With DFT-PBEsol, we obtain for Sc3Rh2Pt (space group P4/mmm, tetragonal) a mean atomic volume of 16.6 A^3/atom.
Calculations on cubic Laves phase NbCr2 with DFT-r2SCAN yield a mean atomic volume of 13.8 A^3/atom. When it is measured, the volume is 14.13 Å³/atom (diffraction).
Calculations on PdCu6 (space group P4/mmm, tetragonal) with SevenNet-l3i5 (machine-learned potential) yield a mean atomic volume of 13.4 A^3/atom.
Calculations on Sc3AgRh2Ge3 (space group Amm2, orthorhombic) with DFT-HSE06 yield a mean atomic volume of 17.0 A^3/atom.
Calculations on Ba2Nb2O7 (space group C2/m, monoclinic) with MACE-MPA-0 (machine-learned potential) yield a mean atomic volume of 21.2 A^3/atom.
Calculations on Cu4Cd2Si2TeSe7 (space group Cm) with DFT-r2SCAN yield a mean atomic volume of 23.5 A^3/atom.
Calculations on Al5InN5As (space group Cm, monoclinic) with DFT-PBEsol yield a mean atomic volume of 12.7 A^3/atom.
With DFT-PBEsol, we obtain for Pd2GeSi (space group P21) a mean atomic volume of 14.9 A^3/atom.
With DFT-PBEsol, we obtain for Cs2PdS2 (space group Immm, orthorhombic) a mean atomic volume of 27.9 A^3/atom.
Calculations on Rb2In2PoTe (space group P-1) with DFT-r2SCAN yield a mean atomic volume of 41.0 A^3/atom.
With DFT-PBEsol, we obtain for MgZnGeO4 (space group Imma, orthorhombic) a mean atomic volume of 10.2 A^3/atom.
Calculations on diniobium trioxide (space group C2/c, monoclinic) with DFT-r2SCAN yield a mean atomic volume of 11.3 A^3/atom.